DFT results

| Formula | Symmetry | observed | Method | Remark | Result |
|---|---|---|---|---|---|
| SrMgCr(PO4)2 | P-1 | - | r2SCAN | - | largest atomic moment 2.99 μB; magnetisation 0.00 T; lead of parallel spins over the best other order -72 meV per magnetic atom |
| trirutile Cr₂WO₆ | - | ordered moment 2.14 μB (for Cr, 4.2 K) | r2SCAN+U | - | largest atomic moment 2.40 μB; magnetisation 0.00 T; lead of parallel spins over the best other order -10 meV per magnetic atom |
| MnCo₇ intermetallic | Fm3̄m | - | r2SCAN | - | largest atomic moment 3.31 μB; magnetisation 2.07 T; size of the spin polarisation at Fermi level 56 %; lead of parallel spins over the best other order 125 meV per magnetic atom |
| Ti₃Mn intermetallic | Fm3̄m | - | r2SCAN+rVV10 | - | largest atomic moment 3.32 μB; magnetisation 0.23 T; size of the spin polarisation at Fermi level 74 % |
| ZnMnSnO4 | P4122 | - | r2SCAN | - | largest atomic moment 4.03 μB; magnetisation 0.00 T; lead of parallel spins over the best other order -22 meV per magnetic atom |
| La4Os6O19 | I23 | - | r2SCAN | - | largest atomic moment 0.63 μB; magnetisation 0.06 T; size of the spin polarisation at Fermi level 94 %; lead of parallel spins over the best other order -29 meV per magnetic atom |
| U₂RhC₂ (uranium rhodium carbide) | I4/mmm | - | r2SCAN | - | largest atomic moment 1.18 μB; magnetisation 0.41 T; size of the spin polarisation at Fermi level 73 %; lead of parallel spins over the best other order 22 meV per magnetic atom |
| LiAg6F12 | P-1 | - | r2SCAN | - | largest atomic moment 0.54 μB; magnetisation 0.13 T; lead of parallel spins over the best other order -6 meV per magnetic atom |
| Ti₂Cu₃ intermetallic | I4/mmm | - | r2SCAN | the magnetic order is undecided | largest atomic moment 0.48 μB; magnetisation 0.00 T; size of the spin polarisation at Fermi level 0.00 %; lead of parallel spins over the best other order -3 meV per magnetic atom |
| NpPd₃ intermetallic | Pm3̄m | ordered moment 2 μB (for Np, 4.2 K) | r2SCAN | - | largest atomic moment 3.23 μB; magnetisation 0.00 T; size of the spin polarisation at Fermi level 0.00 %; lead of parallel spins over the best other order -31 meV per magnetic atom |
| Sr₄In₃Ge (strontium indium germanide) | Amm2 | - | r2SCAN | - | largest atomic moment 0.10 μB; magnetisation 0.00 T; size of the spin polarisation at Fermi level 0.00 %; lead of parallel spins over the best other order -15 meV per magnetic atom |
| Cu₆ZnFe₂Ge₃S₁₂ | I4̄ | - | r2SCAN | - | largest atomic moment 3.20 μB; magnetisation 0.00 T; lead of parallel spins over the best other order -6 meV per magnetic atom |
| Na4Cu3FeO8 | P2/m | - | r2SCAN+U | the magnetic order is undecided | largest atomic moment 3.18 μB; magnetisation 0.01 T; size of the spin polarisation at Fermi level 52 %; lead of parallel spins over the best other order -1 meV per magnetic atom |
| Li₃FeV₄O₁₂ (lithium iron vanadium oxide) | P1 | - | r2SCAN+U | - | largest atomic moment 3.36 μB; magnetisation 0.00 T; lead of parallel spins over the best other order -4 meV per magnetic atom |
| TbCrTeO₆ | P3̄1c | - | r2SCAN+U | 4f moments left out | largest atomic moment 2.43 μB; magnetisation 0.00 T; lead of parallel spins over the best other order -5 meV per magnetic atom |
| Fe(SCN)₂ | C2/m | ordered moment 4.95 μB (for Fe, 10 K, neutron powder diffraction) | r2SCAN | - | largest atomic moment 3.24 μB; magnetisation 0.00 T; lead of parallel spins over the best other order -13 meV per magnetic atom |